First-principles data

When CuGaSnS4 (I-4, No. 82) is calculated with HSE06 hybrid DFT, the computed smallest valence-to-conduction band separation at the same k-point is 2.12 eV. When Cu2MgGeTe3S (Cm, No. 8) is calculated with HSE06 hybrid DFT, the computed smallest valence-to-conduction band separation at the same k-point is 1.11 eV and the computed band gap with SOC is 0.92 eV. We ran HSE06 hybrid DFT on Ag2In2SiSe6 (Cc, No. 9) and found that its computed smallest valence-to-conduction band separation at the same k-point is 1.42 eV. In the lab, it shows a band gap of 1.76 eV (100 K, optical absorption edge). We ran HSE06 hybrid DFT on Ca4NiO6 (R-3c) and found that its computed smallest valence-to-conduction band separation at the same k-point is 3.04 eV. We ran HSE06 hybrid DFT on HgBeSe2 (I-42d) and found that its computed smallest valence-to-conduction band separation at the same k-point is 1.89 eV, its computed band gap with SOC is 1.78 eV, its crystallographic density Dx is 6.85 g cm⁻³ and its formation energy ΔEcp relative to the most competing phases is 34 meV/atom. We ran r²SCAN+rVV10 on wurtzite GeC and found that its computed smallest valence-to-conduction band separation at the same k-point is 3.32 eV. When K3BrCl2 (Immm) is calculated with HSE06 hybrid DFT, the computed smallest valence-to-conduction band separation at the same k-point is 6.01 eV. When BaO3 (Aea2, No. 41) is calculated with r²SCAN+rVV10, the computed smallest valence-to-conduction band separation at the same k-point is 3.04 eV. When NaInS2 (R-3m, No. 166) is calculated with HSE06 hybrid DFT, the computed smallest valence-to-conduction band separation at the same k-point is 3.03 eV and the computed band gap with SOC is 2.80 eV. Measurements on NaInS2 (R-3m) find a band gap of 2.3 eV. We ran HSE06 hybrid DFT on BiSbTe3 (R3m) and found that its computed smallest valence-to-conduction band separation at the same k-point is 0.48 eV. We ran HSE06 hybrid DFT on MgCrO4 (Cmcm) and found that its computed smallest valence-to-conduction band separation at the same k-point is 3.87 eV. We ran HSE06 hybrid DFT on Li2CaGeO4 (I-42m, No. 121) and found that its computed smallest valence-to-conduction band separation at the same k-point is 6.23 eV. We ran HSE06 hybrid DFT on CsHg2Br4 (P-1, No. 2) and found that its computed smallest valence-to-conduction band separation at the same k-point is 3.17 eV. When ScAsTe (Pnma) is calculated with r2SCAN meta-GGA, the computed smallest valence-to-conduction band separation at the same k-point is 0.36 eV. When Bi2W3O12 (P2_1/c, No. 14) is calculated with HSE06 hybrid DFT, the computed smallest valence-to-conduction band separation at the same k-point is 4.50 eV, the computed band gap with SOC is 4.01 eV, the crystallographic density Dx is 7.92 g cm⁻³ and the formation energy ΔEcp relative to the most competing phases is 18 meV/atom. We ran HSE06 hybrid DFT on scheelite-type AgReO4 and found that its computed smallest valence-to-conduction band separation at the same k-point is 3.73 eV and its computed band gap with SOC is 3.54 eV. We ran r²SCANh on Sr2Zn3(PO4)2(TeO3)2 (P2_1/c, No. 14) and found that its computed smallest valence-to-conduction band separation at the same k-point is 5.42 eV, its crystallographic density Dx is 4.86 g cm⁻³ and its formation energy ΔEcp relative to the most competing phases is -11 meV/atom. When beta-PbTeO3 is calculated with HSE06 hybrid DFT, the computed smallest valence-to-conduction band separation at the same k-point is 4.13 eV. When AlSiP (R3m) is calculated with HSE06 hybrid DFT, the computed smallest valence-to-conduction band separation at the same k-point is 2.59 eV, the crystallographic density Dx is 2.33 g cm⁻³ and the formation energy ΔEcp relative to the most competing phases is 59 meV/atom. We ran HSE06 hybrid DFT on K2Zn6O7 (P4_2/mnm, No. 136) and found that its computed smallest valence-to-conduction band separation at the same k-point is 2.54 eV. We ran r2SCAN meta-GGA on monazite-type PrVO4 (remark: 4f levels left out) and found that its computed smallest valence-to-conduction band separation at the same k-point is 3.96 eV. Experimentally, PrVO4 (I41/amd) has a band gap of 3.06 eV (optical absorption). When In2Se2S (I4_1md, No. 109) is calculated with HSE06 hybrid DFT, the computed smallest valence-to-conduction band separation at the same k-point is 2.33 eV. When Ga2BiP (I-42d, No. 122) is calculated with HSE06 hybrid DFT, the computed smallest valence-to-conduction band separation at the same k-point is 0.44 eV. We ran r2SCAN meta-GGA on ordered In0.75Al0.25N (Cm, No. 8) and found that its computed smallest valence-to-conduction band separation at the same k-point is 0.73 eV. When Sr2MgH6 (P-3m1, No. 164) is calculated with HSE06 hybrid DFT, the computed smallest valence-to-conduction band separation at the same k-point is 4.16 eV. We ran r²SCAN+rVV10 on Cu2BeSiTe4 (I-4, No. 82) and found that its computed smallest valence-to-conduction band separation at the same k-point is 1.14 eV. When DyZnAsO (P4/nmm, No. 129) is calculated with HSE06 hybrid DFT (remark: 4f levels left out), the computed smallest valence-to-conduction band separation at the same k-point is 1.76 eV and the computed band gap with SOC is 1.65 eV. We ran HSEsol on wurtzite GaSb (P63mc) and found that its computed smallest valence-to-conduction band separation at the same k-point is 0.69 eV, its crystallographic density Dx is 5.67 g cm⁻³ and its formation energy ΔEcp relative to the most competing phases is 11 meV/atom. In experiments on GaSb (P63mc), the band gap is 0.84 eV (nanostructure, monochromated valence EELS onset). In experiments on GaSb (cubic, F-43m), the density is 5.61 g/cm³. When RbCuO2 (Cmcm) is calculated with r²SCAN+U, the computed smallest valence-to-conduction band separation at the same k-point is 1.92 eV. When NaMn3Cl8 (C2/m, No. 12) is calculated with r²SCANh, the computed smallest valence-to-conduction band separation at the same k-point is 1.08 eV, the crystallographic density Dx is 2.68 g cm⁻³ and the formation energy ΔEcp relative to the most competing phases is 20 meV/atom. When In5P3Te3 (Pmm2, No. 25) is calculated with r²SCANh, the computed smallest valence-to-conduction band separation at the same k-point is 0.43 eV, the crystallographic density Dx is 5.25 g cm⁻³ and the formation energy ΔEcp relative to the most competing phases is 22 meV/atom. We ran HSE06 hybrid DFT on BiWSbO6 (C2) and found that its computed smallest valence-to-conduction band separation at the same k-point is 3.24 eV.